Simulation summary

At the GGA-PBEsol level, LiVF4 (I41md) (+3.6% biaxial strain in the (100) plane, other dimensions held) shows an average nearest-neighbor distance of 1.933 angstrom, a d_min(F–first shell) of 1.891 angstrom and a maximum first-shell bond length around fluorine of 2.420 angstrom. According to GW (G0W0@PBE), 3R-WS2 (No. 160) has a theoretical bandgap energy of 1.4 eV. In experiments on it, the optical gap is 2.07 eV (3R). At the HSE06@PBE level, a nanosheet of ZrNCl (biaxial in-plane strain ε = +2.4%) shows a CBM depth below vacuum of 4.3 eV. According to GGA-PBE, orthorhombic ordered Zr0.25Hf0.75O2 (No. 21) has a theoretical bandgap energy of 4.3 eV. At the SevenNet-l3i5 (machine-learned potential) level, cubic TiSrO3 (No. 221) (uniaxial strain ε = +3% along [111]) shows an energy relative to the unstrained structure of 8.192 meV/atom and a σ (uniaxial, tension positive) of 7.114 GPa. According to r2SCAN+rVV10, tetragonal Nb2O5 (No. 139) has a theoretical bandgap energy of 1.4 eV. Measurements on Nb2O5 (amorphous) find a band gap of 3.4 eV. At the PET-OMat-S (machine-learned potential) level, K5AgSe3 (P-62m) shows a volume per atom of 38 Å^3/atom. At the PBE+D3(BJ) level, Al4Se3S (P3m1) shows a formation energy per atom of -0.7 eV per atom. According to r²SCAN, orthorhombic Zn4CdSSe4 (No. 44) (shear strain of +3.6% between the [001] and [100] directions) has an average nearest-neighbor distance of 2.422 angstrom, a d_min(Zn–first shell) of 2.332 angstrom and a maximum first-shell bond length around zinc of 2.476 angstrom. According to LDA+SOC, trigonal PtHfS4 (No. 156) (cell parameters taken from HfSnS4) has a theoretical bandgap energy of 0.9 eV. At the PET-OMat-S (machine-learned potential) level, tetragonal SnCu2Co (No. 99) shows a volume per atom of 14 Å^3/atom. According to HSEsol, monoclinic SnSi2O6 (No. 5) ((010) plane strained biaxially by +1.2%) has a theoretical smallest direct gap of 5.168 eV. At the GGA-PBEsol level, CuAuRe2O8 (I-4) shows a formation energy per atom of -1.1 eV per atom. According to GGA-PBEsol, rhombohedral HfLi8O6 (No. 148) (at p = 2.5 GPa) has a volume per atom of 9 Å^3/atom. According to GGA-PBEsol, orthorhombic ZrO2 (No. 29) (at p = 7.5 GPa) has a static dielectric constant ε0 of 23. Experiment gives ZrO2 (phase not stated) at ambient pressure a static permittivity of 25 (approximate value). At the GGA-PBE level, trigonal ordered Ga0.25Al0.75N (No. 156) ((0001) plane strained biaxially by -1.5%) shows an energy relative to the unstrained structure of 7.086 meV/atom and a direction-averaged in-plane stress σip (positive for tension) of -6.881 GPa. According to PET-OMAD-S (machine-learned potential), SiGe (Pmma) (-2% biaxial strain in the (100) plane) has a volume per atom of 21 Å^3/atom. According to PET-MAD-S 1.6 (machine-learned potential), monoclinic ordered In0.5Ga0.5N (No. 8) has a formation energy per atom of -0.4 eV per atom. According to GGA-PBEsol, monoclinic ordered Hf0.5Zr0.5O2 (No. 11) ((001) plane strained biaxially by -1%) has a volume per atom of 11 Å^3/atom. According to GGA-PBEsol, Y2Si2O7 (P21/m) (-1% uniaxial strain along [100]) has a conduction-band effective mass of 0.48 m_e. According to GGA-PBEsol, monoclinic ordered Ba0.5Ca0.5Sb2 (No. 6) ((100) plane strained biaxially by -2%) has an electronic density of states near the Fermi level (within about 0.2 eV) of 0.269 states/eV per atom, an energy relative to the unstrained structure of 4.783 meV/atom and a direction-averaged in-plane stress σip (positive for tension) of -1.249 GPa. According to MACE-MPA-0 (machine-learned potential), alpha-ScHO2 has a formation energy per atom of -2.8 eV per atom. In the lab, ScHO2 (orthorhombic) shows a formation enthalpy of -1093.3 kJ/mol (298 K). According to PBE0@PBE, InGaAlN3 (Cm) (-1.5% biaxial strain in the (001) plane) has a theoretical smallest direct gap of 3.158 eV. At the GGA-PBEsol level, rhombohedral NbLiO3 (No. 161) shows a volume per atom of 11 Å^3/atom. Measurements on it find a volume of 10.62 Å³/atom (300 K, diffraction). At the LDA level, hexagonal Nb3Na2S6Te (No. 189) shows an electronic density of states near the Fermi level (within about 0.4 eV) of 0.340 states/eV per atom. At the r2SCAN+rVV10 level, cubic Ni3Ga (No. 221) shows a volume per atom of 11 Å^3/atom. At the RPBE level, BaIn2P2 (P63/mmc) shows a polycrystalline shear modulus in the Voigt-Reuss-Hill approximation of 28.47 GPa, a modulus of elasticity (Hill average) of 69.85 GPa, an elastic stiffness constant C11 of 81.87 GPa, an elastic stiffness constant C12 of 22.11 GPa, an elastic stiffness constant C13 of 22.08 GPa and an elastic stiffness constant C33 of 87.08 GPa. At the PBE+D3(BJ) level, trigonal V2Zr3S2Se8 (No. 156) shows a volume per atom of 21 Å^3/atom. According to r²SCAN, tetragonal BeTeO4 (No. 82) (shear strain of +5.4% between the [100] and [001] directions) (remark: without LO-TO splitting) has a highest optical phonon frequency at Γ of 846 cm^-1. At the r²SCAN level, Pb2SbBr (P3m1) (+0.75% biaxial strain in the (0001) plane) shows a hole conductivity effective mass (directional harmonic mean) of 0.951 m_e, an energy relative to the unstrained structure of 0.449 meV/atom and a direction-averaged in-plane stress σip (positive for tension) of 0.256 GPa. According to GGA-PBEsol, tetragonal PtS ((001) plane strained biaxially by +1%) has an εzz (z normal to the (001) plane) of -0.841 %. At the rev-vdW-DF2 level, monoclinic AlGaSe3 (No. 12) (remark: doubtful: the gap is so narrow that the bands may be inverted) shows a conduction-band effective mass of 0.07 m_e.